PBE+D3(BJ) gives ordered NiSe0.5Te0.5 (R3m) a lattice constant a of 3.724 Å, a lattice constant c of 18.62 Å, a density of 7.219 g/cm³, a mean distance to the nearest neighbour of 2.364 Å and a mean spacing of the layers of 6.205 Å. PET-MAD-S 1.6 (machine-learned potential) predicts that ZnSiN2 (P3m1) has an elastic constant C44 of 83.62 GPa. PBE predicts that the (110) surface of VMn2Si (Fm-3m) (7.9 Å film) (remark: doubtful) has a work function of 4.49 eV. Measurements on WC (P-6m2) find a volume of 10.38 Å³/atom (diffraction). PBE gives zinc-blende WC a volume of 13.1 Å³/atom. Experiment gives SiO2 (amorphous) an ionisation energy of 9.4 eV. PBE predicts that the (100) face of low cristobalite (SiO2) (7.6 Å thick film) has an ionization energy of 7.99 eV. PBEsol predicts that the (010) face of Cu2GeSe3 (Cc) (11.7 Å thick film) has a mean distance to the nearest neighbour of 2.367 Å, a distance between the film's outermost nuclei of 10.29 Å and a shortest distance between two atoms of 2.327 Å. PBE+D3(BJ) gives a sheet of CdI2 (R-3m) (1 layer) an electron affinity of 3.85 eV. Experimentally, ZrO2 (P42/nmc) has a band gap of 5.8 eV (tetragonal). r2SCAN gives ZrO2 (P42/nmc) a computed band gap of 4.60 eV. r2SCAN gives a neutral As-on-Sn antisite in chalcopyrite CdSnAs2 (I-42d) (32-atom cell) a mean outward shift of the defect site's first shell of neighbours of -0.081 Å and a largest shift of a host atom of 0.085 Å. MACE-MPA-0 (machine-learned potential) predicts that a neutral Mo-on-Sc antisite in ScTaMo4 (F-43m) (24-atom cell, from the pure elements) has a formation energy of 1.48 eV. PBEsol predicts that Be2MgZn2O5 (Cm) has a formation energy of -2.18 eV/atom. LDA gives a sheet of ZrSe3 (P21/m) (2 layers) an electron affinity of 5.15 eV. When PdTe2 (P-3m1) is measured, the volume is 23.90 Å³/atom (113 K, diffraction). PBE predicts that 1T-PdTe2 has a volume of 25.1 Å³/atom. PBEsol predicts that La on the Sr site in SrAg2 (Imma) (with 25% lanthanum) has a density of states within about 0.4 eV of the Fermi level of 0.503 states/eV per atom. PBEsol gives the (11-20) face of Li2TaNbO6 (R-3) (5.2 Å thick film) a mean distance to the nearest neighbour of 1.868 Å, a distance between the film's outermost nuclei of 5.498 Å and a shortest distance between two atoms of 1.778 Å. PBEsol gives the (100) face of epsilon-Au3In (4.7 Å thick film) a density of states within about 0.2 eV of the Fermi level of 0.296 states/eV per atom. PBEsol+D3(BJ) predicts that neutral interstitial S in In2Ga2S3Se (P3m1) (32 atoms per supercell, pure elements as reference) (remark: doubtful: it includes the strain energy of another functional's geometry) has a formation energy of 0.92 eV. WC gives a neutral Cu interstitial in diamond cubic Si (periodic cell with 32 atoms) (remark: doubtful) a net spin moment of the cell of 0.000 μB and a largest spin moment on one atom of 0.000 μB. PBEsol gives a neutral Ga vacancy (4-fold site) in PtZnGa2Al2 (R3m) (periodic cell with 24 atoms) a mean outward shift of the defect site's first shell of neighbours of -0.085 Å and a largest shift of a host atom of 0.233 Å. HSE06 predicts that InAlSeTe (P3m1) has a computed widest gap near the Fermi level of 1.087 eV and a computed gap between filled and empty levels of 1.087 eV. PBE0@PBE gives a neutral H interstitial in ordered Na0.5Li0.5C (C2) (periodic cell with 24 atoms) a computed widest gap near the Fermi level of 3.248 eV, a computed gap between filled and empty levels of 3.248 eV, a net spin moment of the cell of 1 μB and a largest spin moment on one atom of 0.216 μB. PBEsol gives Nb on the vanadium site in TiVO4 (P-421m) (1 in every 4 substituted) a density of states within about 0.4 eV of the Fermi level of 0.356 states/eV per atom, a spin polarisation near the Fermi level of 84.11 %, a net spin moment of the cell of 3.998 μB and a largest spin moment on one atom of 1.215 μB. PBE predicts that a neutral Pt vacancy in MoPt2-type WPt2 (periodic cell with 27 atoms) has a density of states within about 0.4 eV of the Fermi level of 0.552 states/eV per atom. PBEsol predicts that Mg3Al2N4 (C2/c) has a volume of 10.8 Å³/atom. LDA predicts that a two-dimensional structure of NbW3Te2S2Se4 (remark: doubtful: it includes the strain energy of another functional's geometry) has an energy of mixing from NbW3S4Se4 and NbW3Te4Se4 as such sheets of 7.265 meV/atom. PBEsol predicts that InGaO3 (R32) has a lattice constant a of 5.284 Å and a lattice constant c of 13.91 Å. LDA predicts that a neutral Bi interstitial in NaBi (P4/mmm) (32-atom cell) has a density of states within about 0.4 eV of the Fermi level of 0.380 states/eV per atom. PBEsol predicts that the (100) face of CoFe (Cmmm) (5.6 Å thick film) has a mean distance to the nearest neighbour of 2.337 Å, a distance between the film's outermost nuclei of 4.141 Å and a shortest distance between two atoms of 2.326 Å. PBEsol gives the (110) face of MnPtAs (F-43m) (6.3 Å thick film) a work function of 4.69 eV. PBE gives SiCO4 (Cc) a mean distance from Si to its 4 nearest neighbours of 1.645 Å. PBE+D4 predicts that a (110)-oriented film of InP (t ≈ 10 Å, outermost P atoms replaced with Sb) has an ionization energy of 4.09 eV. PBE predicts that HfMoSi2C4 (P3m1) has a density of states within about 0.4 eV of the Fermi level of 0.284 states/eV per atom.